With r2SCAN+rVV10, we obtain for CsTaS3 (Pna21) an atomic volume of 27.8 Å3/atom.
With DFT-r2SCAN, we obtain for LaTh2Zn9 (R-3m) an atomic volume of 19.1 Å3/atom.
With DFT-r2SCAN, we obtain for ScNiSi (P4/nmm) an atomic volume of 15.3 Å3/atom. Experiment gives ScNiSi (Pnma) a volume of 14.81 Å³/atom (diffraction).
Calculations on tetragonal LaVO4 (I41/amd) with DFT-r2SCAN yield an atomic volume of 15.2 Å3/atom. Experiment gives LaVO4 (P21/c) a volume of 13.91 Å³/atom (diffraction).
With DFT-r2SCAN, we obtain for Gd4Pt2Au7Ga7 (P-4m2) an atomic volume of 19.7 Å3/atom.
With DFT-r2SCAN, we obtain for NaVWO6 (P2_1/m) an atomic volume of 13.0 Å3/atom.
With r2SCAN+rVV10, we obtain for Rb3SbSe2F4 (C2) an atomic volume of 24.1 Å3/atom.
With DFT-r2SCAN, we obtain for Ca6PtCd3 (Immm) an atomic volume of 29.9 Å3/atom.
With DFT-r2SCAN, we obtain for Eu2Be2AsP (P-6m2) an atomic volume of 18.6 Å3/atom.
Calculations on Cs5Rb3Sn4Cl16 (Pmc21) with r2SCAN+rVV10 yield an atomic volume of 36.6 Å3/atom.
Calculations on La2MnGe6 (Amm2) with DFT-r2SCAN yield an atomic volume of 22.2 Å3/atom.
With DFT-r2SCAN, we obtain for SrZnGa (P-6m2) an atomic volume of 24.9 Å3/atom.
With r2SCAN+U, we obtain for MnCr2O7 (C2) an atomic volume of 14.2 Å3/atom.
Calculations on KGeF3 (R-3m) with r2SCAN+rVV10 yield an atomic volume of 17.7 Å3/atom.
Calculations on MnTiO4 (I41md) with DFT-PBE yield an atomic volume of 10.0 Å3/atom.
Calculations on LaMgSn (Pnma) with DFT-r2SCAN yield an atomic volume of 28.4 Å3/atom.
With r2SCAN+rVV10, we obtain for VCl2·2H2O (C2/m) an atomic volume of 12.0 Å3/atom.
Calculations on ReO3-type CaHfF6 with DFT-r2SCAN yield an atomic volume of 19.2 Å3/atom.
Calculations on SrFeSn2O6 (P63/mcm) with r2SCAN+U yield an atomic volume of 14.9 Å3/atom.
Calculations on ReNiSi (P-62m) with DFT-r2SCAN yield an atomic volume of 12.1 Å3/atom.
Calculations on BeWN2 (R3m) with DFT-r2SCAN yield an atomic volume of 8.9 Å3/atom.
Calculations on Fe5Sc3O12 (P1) with DFT-PBE yield an atomic volume of 10.9 Å3/atom.
With DFT-PBE, we obtain for Be3Ti7N9 (R3m) an atomic volume of 8.9 Å3/atom.
With DFT-r2SCAN, we obtain for YCd2 (P-3m1) an atomic volume of 24.0 Å3/atom.
Calculations on K3NiO2(SeO3) (P-1) with r2SCAN+U yield an atomic volume of 19.4 Å3/atom.
With DFT-r2SCAN, we obtain for sodium iridate (Na2IrO3) (Immm) an atomic volume of 12.3 Å3/atom.
With r2SCAN+U, we obtain for LiV3O6 (P1) an atomic volume of 9.7 Å3/atom.
With DFT-r2SCAN, we obtain for VWN2 (R3m) an atomic volume of 9.8 Å3/atom.
Calculations on K3SiCl6 (C2/m) with r2SCAN+rVV10 yield an atomic volume of 31.2 Å3/atom.
Calculations on gittinsite (CaZrSi2O7) with DFT-HSE06 yield an atomic volume of 12.4 Å3/atom. As measured, it has a volume of 12.38 Å³/atom (diffraction).
Calculations on ScMoN3 (Pnma) with DFT-r2SCAN yield an atomic volume of 10.8 Å3/atom.
Calculations on PaGa2 (I4_1/amd) with DFT-r2SCAN yield an atomic volume of 20.9 Å3/atom.